formula & space group & system & theory & remark & result & expt. \\
\hline
AlSnSe$_{3}$ & No. 162 & keeping the InSnSe$_{3}$ lattice & r2SCAN+D3(BJ) & without LO-TO splitting & highest optical phonon frequency at Γ 289 cm^-1 & - \\
ceria (CeO2) & Fm-3m & +0.5% biaxial strain in the (111) plane & LAK & - & calculated energy band gap 2.13 eV & unstrained CeO2 (fluorite, Fm-3m): band gap = 3.2 eV (single crystal, UV-visible absorption) \\
Laves phase CsBi$_{2}$ & No. 227 & - & r²SCAN & - & calculated energy band gap 0.00 eV & band gap = 0 eV (a metal, no gap) \\
Ti4GaC2S & P-6m2 & - & HSE & - & near-Fermi-level density of states (DOS, window half-width ≈ 0.2 eV) 0.196 states/eV per atom & - \\
In2Ga3NAs4 & R3m & +2% biaxial strain in the (0001) plane & PET-OMat-S (machine-learned potential) & - & energy relative to the unstrained structure 7.359 meV/atom; average of the two in-plane principal stresses (tension taken as positive) 2.408 GPa & - \\
Hf$_{3}$Nb$_{3}$Au$_{2}$ & No. 155 & - & GGA-PBEsol & - & average volume per atom 18.4 Å^3/atom & - \\
chalcopyrite AgInTe$_{2}$ & - & uniaxial strain ε = +2.25% along [110] & r²SCAN & - & frequency of the lowest Γ-point optical mode (negative values denote imaginary frequencies) 28.86 cm^-1 & - \\
In$_{5}$SnSb$_{3}$Te & No. 1 & - & PET-OMat-S (machine-learned potential) & - & average volume per atom 37.2 Å^3/atom & - \\